Crystal & Symmetry & Method & Formation energy [eV per atom] & experiment \\
\hline
rhombohedral AsSb$_2$Te & R-3m, rhombohedral & r²SCAN & 0.1 & - \\
tetragonal CaCu$_2$Mg$_4$ & P4$_2$/mnm, tetragonal & r²SCAN & -0.1 & - \\
monoclinic Sc$_5$SiTe$_5$ & C2/m, monoclinic & r²SCAN & -1.3 & - \\
orthorhombic Co$_2$InSc$_6$ & Immm, orthorhombic & r²SCAN & -0.3 & - \\
monoclinic MnO$_6$Si$_2$Zn & C2/c, monoclinic & r2SCAN+U & -2.6 & - \\
Cu2TiTe3 & C2/m & GGA-PBEsol & -0.4 & - \\
Sr3Cu2Ge3 & Cmcm & r²SCAN & -0.5 & - \\
tetragonal CdCu$_2$O$_4$ & I4$_1$/a, tetragonal & r2SCANh & -0.8 & - \\
monoclinic Hf$_5$N$_5$Sc & C2/m, monoclinic & r²SCAN & -1.8 & - \\
CaNiIn4 & Cmcm & r²SCAN & -0.4 & - \\
tetragonal Bi$_8$Cu$_3$La$_4$ & P-4m2, tetragonal & r²SCAN & -0.7 & - \\
matlockite-type ClNdO & - & HSE & -3.2 & formation enthalpy -980 kJ/mol (powder, 298 K) \\
hexagonal Ba$_{10}$Ge$_7$O$_3$ & P-6m2, hexagonal & r²SCAN & -1.3 & - \\
CeMo2Si2C & P4/mmm & r²SCAN & -0.5 & - \\
tetragonal CTiV$_2$ & P4/nmm, tetragonal & r²SCAN & -0.5 & - \\
hexagonal C$_2$Cr$_3$Ga & P6$_3$/mmc, hexagonal & GGA-PBEsol & -0.1 & - \\